crystal	symmetry	theory	ΔHf [eV atom⁻¹]	expt.
F6 Gd1 K3	P2₁/c, #14	rev-vdW-DF2	-3.4	-
w-InN	-	r2SCANh	-0.1	formation enthalpy -17 kJ/mol
delafossite CuInO2	R-3m	vdW-DF2	-1.4	-
IrAs3	Im-3	HSE06+D3	-0.6	-
filled skutterudite PrFe₄P₁₂	-	optB88-vdW	-0.6	-
Cu1 In3 K2 Se6	C2/c, #15	r2SCAN0	-1.0	-
Ca2CuO3	Immm	B3LYP	-2.4	-
L12 ScRh₃	-	PBE+D3	-0.6	formation enthalpy -207 kJ/mol (give or take 0.015, by direct synthesis calorimetry)
NaVSi2O6	C2/c	r2SCAN+U	-2.9	-
Co1 F3 Rb1	Pm3̄m, #221	r2SCAN0	-3.0	-
In1 Na1 Se2	R3̄m, #166	r2SCAN	-1.0	-
L12 NbRh₃	-	LAK	-0.5	-
baghdadite (Ca₃ZrSi₂O₉)	-	PBE+D3	-3.2	-
3R-CuGaO₂	-	vdW-DF-cx	-1.4	-
Sr2SnS3F2	Pnma	HSE06, corrected for spin-orbit coupling	-2.3	-
K2O2	Cmce	MS2	-1.1	formation enthalpy -494.1 kJ/mol (298.15 K)